First-principles data

Compound & Space group & Case & Functional & Remark & Result & lab value \\
\hline
Na$_8$As$_2$Se (100) surface & C2/m, no. 12 & - & r2SCAN+rVV10 & - & surface energy γ 0.42 J m⁻² & - \\
Sr3AlSb3 & Cmce & - & r2SCAN & - & net magnetic moment μ 0.00 Bohr magnetons per atom & - \\
MgHgSn$_2$P$_4$ (114) surface & I-4, no. 82 & - & r2SCAN & - & surface energy γ 0.76 J m⁻² & - \\
MnAl$_3$ & I4/mmm, no. 139 & - & r2SCAN+DMFT at 600 K with a fixed double counting & - & relative DMFT spectral weight of the magnetic ions at the poorer gap edge (taken as 0 for no gap or a gap set by a wide band) 0.00 % & - \\
Cs$_2$CrF$_6$ & I4/mmm, no. 139 & - & r2SCAN & - & enthalpy of formation -3.06 eV atom⁻¹ & - \\
NbV$_3$O$_8$ & Cm, no. 8 & - & r2SCAN+U & - & highest magnetic moment on any atom 1.38 μ_B; magnetic polarization J 0.00 T; magnetic energy difference ΔE = E$_{other}$ − E$_{FM}$ (lowest-energy other order) -2 meV per magnetic atom & - \\
Rb$_3$In$_2$Sb$_3$ & Cmcm, no. 63 & - & r2SCAN+rVV10 & - & K$_0$ 20 GPa & - \\
KCuSe$_2$ & Pmmm, no. 47 & - & r2SCAN+rVV10 & - & ρ 4.09 g/cc; E$_{compound}$ − E$_{competing}$ phases 57 meV per atom; cohesive energy 3.26 eV atom⁻¹; N(E$_F$) 0.23 per eV per atom & - \\
YIn$_3$N$_4$ (10-1) surface & Cm, no. 8 & - & r2SCAN & - & surface energy γ 1.38 J m⁻² & - \\
monoclinic LiYO$_2$ (110) surface & P2$_1$/c, no. 14 & - & r2SCAN & - & surface energy γ 0.97 J m⁻² & - \\
Li$_2$PtIn$_8$ & P4/mmm, no. 123 & - & r2SCAN & - & volume 22.7 Å^3/atom & - \\
MgCoGa (100) surface & P4$_1$22, no. 91 & - & r2SCAN & - & surface energy γ 1.25 J m⁻² & - \\
silicon monotelluride & Cmc2$_1$, no. 36 & - & r2SCAN & - & ρ 4.30 g/cc; E$_{compound}$ − E$_{competing}$ phases 75 meV per atom; cohesive energy 3.50 eV atom⁻¹ & - \\
Fe$_8$Co$_2$Ga (102) surface & C2/m, no. 12 & - & r2SCAN & - & surface energy γ 2.39 J m⁻² & - \\
C3N4 & P63/m & - & r2SCAN & - & ρ 3.56 g/cc; E$_{compound}$ − E$_{competing}$ phases 528 meV per atom; cohesive energy 5.48 eV atom⁻¹ & C3N4 (cubic (c-C3N4), primitive): density = 2.62 g/cm³ (X-ray density, recovered to ambient, X-ray diffraction) \\
ZrTa2C3 & Immm & - & r2SCAN & - & K$_0$ 302 GPa & - \\
orthorhombic MgSiN2 & Pna21 & - & r2SCAN+rVV10 & - & enthalpy of formation -1.42 eV atom⁻¹ & - \\
Mn4Fe2Ga3 & P-3m1 & - & r2SCAN & - & highest magnetic moment on any atom 3.48 μ_B; magnetic polarization J 1.80 T; abs(P(E$_F$)) 35 %; magnetic energy difference ΔE = E$_{other}$ − E$_{FM}$ (lowest-energy other order) 19.7 meV per magnetic atom & - \\
ZnGaAlO4 & Imma & (013) surface & r2SCAN & may be polar & surface energy γ 1.73 J m⁻² & - \\
aluminium diboride & P6/mmm, no. 191 & - & the RPA on formation and cohesion (on r2SCAN's orbitals) & - & atomisation energy per atom within the random phase approximation (RPA) 4.85 eV atom⁻¹; ΔE$_f$^RPA -0.05 eV atom⁻¹ & formation enthalpy = -67 kJ/mol (hexagonal) \\
CaMgF$_4$ & P2/c, no. 13 & - & r2SCAN & - & G 41 GPa; Young's modulus of elasticity 104 GPa & - \\
Ca$_2$CdAs$_2$ & Cmc2$_1$, no. 36 & - & HSE06+D3 & - & computed min. direct gap 1.60 eV; ρ 4.79 g/cc; E$_{compound}$ − E$_{competing}$ phases -40 meV per atom & band gap = 1.0 eV (UV/vis absorption) \\
Na2Pb3S4 & C2/c & - & r2SCAN+rVV10 & - & enthalpy of formation -0.77 eV atom⁻¹ & - \\
NiTaO4 & I41md & - & r2SCAN & - & computed E$_g$ 0.83 eV & - \\
Cs$_2$ZnTe & Fm-3m, no. 225 & - & r2SCAN+rVV10 & - & net magnetic moment μ 0.00 Bohr magnetons per atom & - \\
La$_4$Ni$_3$Zn & Pmm2, no. 25 & - & r2SCAN & - & G 8 GPa; Young's modulus of elasticity 24 GPa & - \\
AlSbO$_3$ & R-3, no. 148 & - & diffusion Monte Carlo on cohesion (with LDA's fixed nodes) & - & diffusion Monte Carlo cohesive energy 5.31 eV atom⁻¹ & - \\
LiGe$_3$SbTe$_5$ & Cm, no. 8 & - & HSE06 & - & computed E$_g$ 0.83 eV & - \\
K$_2$Hg$_3$F$_8$ & C2/m, no. 12 & - & r2SCAN & - & computed E$_g$ 2.46 eV & - \\
SrPd$_2$In & P6$_3$/mmc, no. 194 & - & r2SCAN & - & net magnetic moment μ 0.00 Bohr magnetons per atom & - \\
LiAu$_7$Al$_2$ & I4/mmm, no. 139 & - & r2SCAN & - & enthalpy of formation -0.34 eV atom⁻¹ & - \\
Mg3V2O8 & Cmce & - & the RPA on formation and cohesion (on r2SCAN's orbitals) & - & ΔE$_f$^RPA -2.751 eV atom⁻¹ & - \\